compound & symmetry & theory & remark & result & lab value \\
\hline
TiP$_{2}$O$_{7}$ & Pc & r2SCAN+rVV10 & - & formation energy -2.60 eV/atom & - \\
CuKO & Cmcm & r2SCAN & - & volume 21.2 Å³/atom & CuKO (I-4m2): volume = 19.82 Å³/atom (diffraction) \\
W$_{2}$SmTlO$_{8}$ & C2/c & r2SCAN+rVV10 & 4f moments left out & magnetic moment 0.00 μB/atom & - \\
NbKO$_{3}$ & R$\bar{3}$ & r2SCANh & - & static dielectric constant 11.4 & NbKO3 (Amm2): static permittivity = 1000 (single crystal, component paired with r42) \\
BiTm$_{2}$O$_{2}$ & I4/mmm & r2SCAN & - & formation energy -3.01 eV/atom & - \\
rhombohedral Sb2Se3 & R-3m & r2SCAN+rVV10 & - & density 5.86 g/cm³; energy above competing phases 16 meV/atom; cohesive energy 2.99 eV/atom & Sb2Se3 (Pnma): density = 5.81 g/cm³ (300 K), cohesive energy = 2.82 eV per atom (heats of formation) \\
RhBO3 & P6322 & r2SCAN, Reuss's bound at 300 K & - & Reuss bulk modulus at 300 K by r2SCAN 212.4 GPa & - \\
(010) BiTl surface & P2$_{1}$/m & r2SCAN & - & surface energy 0.23 J/m2 & - \\